Q: What does SevenNet-0 (machine-learned potential) give for TlInS2-III in P63/mmc?
A: The C44 is 14.17 GPa, the Hill-averaged Poisson ratio is 0.325, the speed of sound (longitudinal, polycrystalline) is 3.161 km s⁻¹, the v_t (polycrystal) is 1.611 km s⁻¹ and the Θ_D (elastic) is 184.3 K.

Q: What does PET-MAD-S 1.6+D3(BJ) (machine-learned potential) give for SnSi6C7 in R3m?
A: The C44 is 129.7 GPa.

Q: What does DFT (r2SCAN) give for Al?
A: The C44 is 48.68 GPa.
When it is measured, the C44 is 28.2 GPa (300 K).

Q: What does rigid-ion Morse (force field) give for ScAlO3 in R32?
A: The C44 is 103.5 GPa, the Hill-averaged Poisson ratio is 0.306, the speed of sound (longitudinal, polycrystalline) is 9.794 km s⁻¹, the v_t (polycrystal) is 5.180 km s⁻¹ and the Θ_D (elastic) is 797.5 K.
Measurements on ScAlO3 (perovskite, Pnma) find a longitudinal speed of sound of 10.08 km/s (isotropic aggregate) and a transverse speed of sound of 5.72 km/s (isotropic aggregate value).

Task: estimate the PET-OMat-S+D3(BJ) (machine-learned potential) result for MoSeTe in P-6m2.
Answer: C44 20.72 GPa and Hill-averaged Poisson ratio 0.245

Task: estimate the GFN1-xTB (tight binding) result for Sn2GeSi in P-4m2.
Answer: C44 19.21 GPa, Hill-averaged Poisson ratio 0.389, H_V (empirical estimate) 2.391 GPa, speed of sound (longitudinal, polycrystalline) 4.156 km s⁻¹, v_t (polycrystal) 1.775 km s⁻¹ and Θ_D (elastic) 196.8 K

Q: What does DFT-PBEsol give for Cu?
A: The C44 is 91.64 GPa, the Hill-averaged Poisson ratio is 0.342, the speed of sound (longitudinal, polycrystalline) is 5.141 km s⁻¹, the v_t (polycrystal) is 2.519 km s⁻¹ and the Θ_D (elastic) is 373.8 K.
In the lab, it shows a C44 of 75.4 GPa (single crystal, 298 K, adiabatic), a Poisson's ratio of 0.35 (annealed), a longitudinal speed of sound of 4760 m/s (298 K, annealed), a transverse speed of sound of 2320 m/s (A1 (fcc)) and a Debye temperature of 343 K (compiled low-temperature limit).

Q: What does PET-OMat-S (machine-learned potential) give for FeAlNi2 in P4/mmm?
A: The C44 is 126.1 GPa, the Hill-averaged Poisson ratio is 0.303, the speed of sound (longitudinal, polycrystalline) is 6.080 km s⁻¹, the v_t (polycrystal) is 3.234 km s⁻¹ and the Θ_D (elastic) is 474.0 K.

Q: What does PET-OMat-S+D3(BJ) (machine-learned potential) give for In2SeS in R3m?
A: The C44 is 11.34 GPa.

Q: What does DFT-PBE give for Pd?
A: The C44 is 70.44 GPa.
In the lab, Pd (Fm-3m) shows a C44 of 71.2 GPa (0 K, adiabatic).

Q: What does MACE-MPA-0 (machine-learned potential) give for YGa5Al2O12 in R3?
A: The C44 is 73.36 GPa, the Hill-averaged Poisson ratio is 0.312, the speed of sound (longitudinal, polycrystalline) is 7.324 km s⁻¹, the v_t (polycrystal) is 3.825 km s⁻¹ and the Θ_D (elastic) is 587.1 K.

Task: estimate the PET-OMat-S+D3(BJ) (machine-learned potential) result for ZrMgN2 in R-3m.
Answer: C44 99.01 GPa, Hill-averaged Poisson ratio 0.214, speed of sound (longitudinal, polycrystalline) 8.258 km s⁻¹, v_t (polycrystal) 4.979 km s⁻¹ and Θ_D (elastic) 730.8 K

Task: estimate the SevenNet-l3i5+D3(BJ) (machine-learned potential) result for SnZn4SiO8 in I-4.
Answer: C44 42.72 GPa, Hill-averaged Poisson ratio 0.372, speed of sound (longitudinal, polycrystalline) 5.444 km s⁻¹, v_t (polycrystal) 2.455 km s⁻¹ and Θ_D (elastic) 353.9 K

Task: estimate the PET-OMat-S (machine-learned potential) result for PdNiMn2Sb2 in R3m.
Answer: C44 40.95 GPa, Hill-averaged Poisson ratio 0.328, speed of sound (longitudinal, polycrystalline) 4.568 km s⁻¹, v_t (polycrystal) 2.312 km s⁻¹ and Θ_D (elastic) 291.0 K

Task: estimate the MACE-MPA-0 (machine-learned potential) result for Nb2MoCN2 in P-6m2.
Answer: C44 68.49 GPa, Hill-averaged Poisson ratio 0.353, speed of sound (longitudinal, polycrystalline) 7.539 km s⁻¹, v_t (polycrystal) 3.592 km s⁻¹ and Θ_D (elastic) 543.1 K

Q: What does PET-OMat-S+D3(BJ) (machine-learned potential) give for Al4TeSe2S in P3m1?
A: The C44 is 8.48 GPa and the Hill-averaged Poisson ratio is 0.247.

Q: What does PET-MAD-S 1.6 (machine-learned potential) give for AlYN2 in R-3m?
A: The C44 is 131.7 GPa, the Hill-averaged Poisson ratio is 0.248, the speed of sound (longitudinal, polycrystalline) is 7.987 km s⁻¹, the v_t (polycrystal) is 4.624 km s⁻¹ and the Θ_D (elastic) is 678.6 K.

Q: What does PET-OMAD-S (machine-learned potential) give for In2Ba3O5F2 in I4/mmm?
A: The C44 is 30.39 GPa, the Hill-averaged Poisson ratio is 0.326, the speed of sound (longitudinal, polycrystalline) is 4.706 km s⁻¹, the v_t (polycrystal) is 2.392 km s⁻¹ and the Θ_D (elastic) is 313.1 K.

Q: What does DFT-PBE give for Ir2Sb in Fm-3m?
A: The C44 is 50.54 GPa, the Hill-averaged Poisson ratio is 0.373, the speed of sound (longitudinal, polycrystalline) is 4.336 km s⁻¹, the v_t (polycrystal) is 1.948 km s⁻¹ and the Θ_D (elastic) is 246.3 K.

Q: What does vdW-DF-C09 give for MoSnS4 in P-6m2 (remark: doubtful: the cell is unstable against strain in DFT)?
A: The C44 is 6.53 GPa.

Q: What does SevenNet-l3i5 (machine-learned potential) give for MoCrN2 in R-3m (remark: not the ground state; doubtful: it relaxed to a cell whose proportions differ from the given one's by over 8%)?
A: The C44 is 31.46 GPa.

Task: estimate the MACE-MPA-0 (machine-learned potential) result for TiMoRu3Co3 in P4mm.
Answer: C44 135.4 GPa, Hill-averaged Poisson ratio 0.309, speed of sound (longitudinal, polycrystalline) 6.045 km s⁻¹, v_t (polycrystal) 3.178 km s⁻¹ and Θ_D (elastic) 449.0 K

Q: What does DFT-PBEsol give for SnSi3 in P3m1?
A: The C44 is 35.84 GPa, the Hill-averaged Poisson ratio is 0.259, the H_V (empirical estimate) is 6.383 GPa, the speed of sound (longitudinal, polycrystalline) is 5.991 km s⁻¹, the v_t (polycrystal) is 3.416 km s⁻¹ and the Θ_D (elastic) is 396.0 K.

Q: What does EAM (force field) give for Ti3Mo2Cu5 in P3m1?
A: The C44 is 34.37 GPa, the Hill-averaged Poisson ratio is 0.369, the speed of sound (longitudinal, polycrystalline) is 4.539 km s⁻¹, the v_t (polycrystal) is 2.071 km s⁻¹ and the Θ_D (elastic) is 281.0 K.